Calculations on Y2HfNiCu2Al3 (Amm2) with DFT (PBEsol) yield a computed bandgap energy of 0.00 eV. Calculations on GaAlO3 (R3m) (at 2 gigapascals) with PBEsol+D3 yield a V/N of 10.0 A^3/atom. With DFT (PBEsol), we obtain for CdSnO3 (cadmium metastannate) (R-3c) a computed bandgap energy of 0.80 eV. In the lab, CdSnO3 (Pnma) shows a band gap of 3.0 eV (powder). Calculations on XeF2 (xenon(II) fluoride) (I4/mmm) with r²SCAN+D3(BJ) yield a V/N of 20.9 A^3/atom. Calculations on Au7Si (Fm-3m) with HSE06 hybrid DFT yield a computed bandgap energy of 0.00 eV. With PET-OMat-S (machine-learned potential), we obtain for LaMnAsO6 (P312) (in the unit cell of LaMnSbO6) (remark: without LO-TO splitting) a top zone-centre optical mode of 624 cm-1. Calculations on MgCd4S3Te2 (R3m) with HSEsol yield a computed bandgap energy of 0.93 eV. Calculations on Li2SnGeSe3S (Cm) (+0.8% (100) biaxial strain) with r2SCAN meta-GGA yield a strain energy of 0.687 meV atom⁻¹ and an average in-plane stress (tensile positive) of 0.565 GPa.